| Compound | Symmetry | System | Method | Remark | Result | experimental value |
|---|---|---|---|---|---|---|
| orthorhombic Mn2Mg3O7 | #36 | - | r2SCAN+U | - | ρ 4.32 g cm⁻³; signed distance to the hull of all other phases (positive above) 67 meV atom⁻¹ | - |
| tetragonal TlPd5P | #123 | (112) facet | r2SCAN | - | vacuum work function 4.7 eV | - |
| orthorhombic CuNiMg | #63 | - | r2SCAN | - | B_0 100 GPa | - |
| triclinic ZrBiO4 | #2 | - | HSE06 | - | calculated E_gap 2.3 eV | - |
| rhombohedral GaGdCl | #166 | temperature: 300 | Boltzmann equation in r2SCAN+rVV10 | without scattering by electrons or spins; metallic, and in good metals electrons carry most of the heat; the lattice part leaves out scattering by electrons, so may be too high | mean phonon thermal conductivity κ_ph at 300 K calculated using r2SCAN with van der Waals corrections 6.04 W/(m K); lowest principal lattice thermal conductivity at 300 K from the phonon Boltzmann equation with r2SCAN force constants 0.96 W/(m K); κ_L anisotropy (max/min) at 300 K from the r²SCAN phonon BTE 8.96 | - |
| monoclinic Bi3In2Ba2 | #12 | - | r2SCAN, from the Fermi surface | - | average plasma frequency ω_p 1.69 eV | - |
| orthorhombic CuLaBaTe3 | #62 | - | HSEsol | - | magnetic moment per atom 0.0 μ_B/atom | - |
| monoclinic CrNaP2S6 | #14 | - | r2SCAN | - | ρ 2.38 g cm⁻³; signed distance to the hull of all other phases (positive above) 12 meV atom⁻¹; cohesive energy per atom 3.63 eV/atom | - |
| orthorhombic Sr2Si5N8 | #31 | - | r2SCAN | - | ε(0) 12 | - |
| orthorhombic bismuth telluride (Bi2Te3) | #62 | (100) facet | r2SCAN+rVV10 | - | ionization potential 5.2 eV | Bi2Te3 (R-3m): ionisation energy = 5.3 eV (photoemission threshold) |
| Ti4InAlN2 | P-3m1 | - | HSE06 | - | calculated E_gap 0.0 eV | - |
| monoclinic ordered Sr1.5Ca0.5NCl | #8 | - | r2SCAN | - | magnetic moment per atom 0.0 μ_B/atom | - |
| double perovskite TiMgSm2O6 | - | - | r2SCAN+U | - | ε(0) 23 | static permittivity = 25 (ceramic, at 10 GHz) |
| tetragonal BiNbTi2 | #131 | - | r2SCAN | - | cell volume per atom 19 Å³/atom | - |
| YTaGe | P4/nmm | - | r2SCAN+rVV10, from the optical spectrum | - | ω_p,intra 3.71 eV | - |
| cubic YRb3F6 | #225 | - | r2SCAN+rVV10 | - | cell volume per atom 21 Å³/atom | YRb3F6 (I4/mmm): volume = 20.16 Å³/atom (diffraction) |